DFT results

Crystal	Symmetry	Case	expt.	Functional	V/N [A^3/atom]
AlB2-type tungsten diboride	P6/mmm, no. 191	-	volume 8.03 Å³/atom (diffraction)	WC	9
Cd$_{3}$TeS$_{2}$	C2, no. 5	-	-	PET-OMat-S (machine-learned potential)	26
ordered Sc$_{0.4}$Ga$_{0.2}$Al$_{0.4}$N	I$\bar{4}$m2, no. 119	-	-	r2SCAN	12
CdB$_{2}$TiO$_{6}$	R$\bar{3}$, no. 148	-	-	revPBE0	10
TlIn3F4	I4mm	-	-	r2SCAN+rVV10	19
GaLiRb$_{2}$F$_{6}$	Fm$\bar{3}$m, no. 225	-	GaLiRb2F6 (R-3m): volume 14.17 Å³/atom (diffraction)	PET-OMat-S (machine-learned potential)	14
SnGaAu$_{2}$Sr	Imm2, no. 44	-	-	r2SCAN	23
TaHfSi$_{2}$C$_{4}$	P3m1, no. 156	-	-	rMS-RPBEl	13
TaVNb2W2C6	Amm2	-	-	BEEF-vdW	11
platinum monosulfide	P4$_{2}$/m, no. 84	uniaxially strained by -4.5% along [110]	unstrained PtS (P42/mmc): volume 18.36 Å³/atom (diffraction)	GFN1-xTB (tight binding)	18
AlLiCs$_{2}$F$_{6}$	P$\bar{3}$m1, no. 164	-	-	r2SCAN+D3(BJ)	16
BAlAs$_{2}$	Pmm2, no. 25	+1.5% equibiaxial strain in (001)	-	PBEsol	18
Mn$_{2}$NbZr	P4/mmm, no. 123	-	-	r2SCAN+rVV10	15
PbHg$_{2}$Sn$_{3}$S$_{6}$	P$\bar{3}$1m, no. 162	-	-	HSE06	24
HfIn6	Fm-3m	-	-	rMS-RPBEl	25
PtWZr$_{6}$	I4/mmm, no. 139	external pressure of 3 GPa	-	PET-OMAD-S (machine-learned potential)	19
BiFrBr$_{6}$	R$\bar{3}$, no. 148	+1.5% equibiaxial strain in (11$\bar{2}$0)	-	mBEEF	41
Ca2InGaN2	P4mm	at 9 GPa	-	r2SCAN+SOC	16
AlHf$_{5}$C$_{2}$	P$\bar{6}$m2, no. 187	-	-	PBEsol	17
KBrF	I4/mmm	-	-	SevenNet-0 (machine-learned potential)	26
PbCdSb$_{2}$	I$\bar{4}$2d, no. 122	-	-	r2SCAN	37
anatase-type zirconium dioxide	I4$_{1}$/amd, no. 141	-	ZrO2 (P21/c): volume 11.70 Å³/atom (diffraction)	PBEsol	14
TiHf$_{2}$Si$_{6}$	C222, no. 21	-	-	AM05	15
Sn$_{4}$CGe$_{3}$	P$\bar{4}$m2, no. 115	-	-	GFN1-xTB (tight binding)	24